First-principles data

| Compound | Space group | System | Theory | Remark | Result | measured |
|---|---|---|---|---|---|---|
| sphalerite-type cadmium(II) telluride | - | at 2 GPa | DFT-PBE | - | mean electron mass 0.06 m_e | CdTe (F-43m) at ambient pressure: electron mass = 0.11 m_e (density-of-states) |
| BeTaSi | P63/mmc | - | TPSS | doubtful: it includes the strain energy of another functional's geometry | energy of formation -0.30 eV/atom | - |
| V2WCN2 | P3m1 | - | PET-MAD-S 1.6 (machine-learned potential) | - | elastic constant C44 219.7 GPa; Poisson's ratio (Hill average) 0.193; longitudinal speed of sound in a polycrystal 7.944 km/s; transverse speed of sound in a polycrystal 4.898 km/s; elastic Debye temperature 766.1 K | - |
| Zr2N2S | P-3m1 | +1.5% biaxial strain in the (0001) plane | DFT-PBEsol | - | transverse speed of sound in a polycrystal 3.829 km/s; elastic Debye temperature 520.7 K | - |
| wurtzite lithium iodide | - | - | DFT-PBEsol | - | shear modulus (Hill average) 4.53 GPa; Young's modulus (Hill average) 12.43 GPa; elastic constant C11 22.27 GPa; elastic constant C12 13.63 GPa; elastic constant C13 12.38 GPa | LiI (NaCl structure, Fm-3m): shear modulus = 10.89 GPa (polycrystal, 298 K, Voigt-Reuss-Hill average of single-crystal constants, from single-crystal elastic constants), Young's modulus = 27.45 GPa (polycrystal, 298 K, Voigt-Reuss-Hill average of single-crystal constants, from single-crystal elastic constants) |
| HfTaVC2 | R3m | - | LDA (VWN) | - | calculated band gap 0.00 eV | - |
| CuNi2Si | Fm-3m | - | DFT-PBEsol | - | volume 10.7 Å³/atom | - |
| IrRhAl2 | P4/mmm | 1 + 1 superlattice | DFT-PBE | - | density of states within about 0.4 eV of the Fermi level 0.269 states/eV per atom | - |
| BaGaSiH | Cm | - | HSE06@PBE | - | calculated band gap 0.88 eV | - |
| rock-salt CaSe | Fm-3m | - | rSCAN | - | mean electron mass 0.40 m_e | - |
| 2H-SiC | P63mc | at 6 GPa | PET-OMAD-S (machine-learned potential) | without LO-TO splitting | top optical phonon 866 cm-1 | SiC (3-layer polytype, F-43m) at ambient pressure: highest zone-centre phonon = 795 cm⁻¹ (Raman) |
| B2NP | P-4m2 | +3% uniaxial strain along [001] | B3LYP | - | calculated band gap 2.35 eV | - |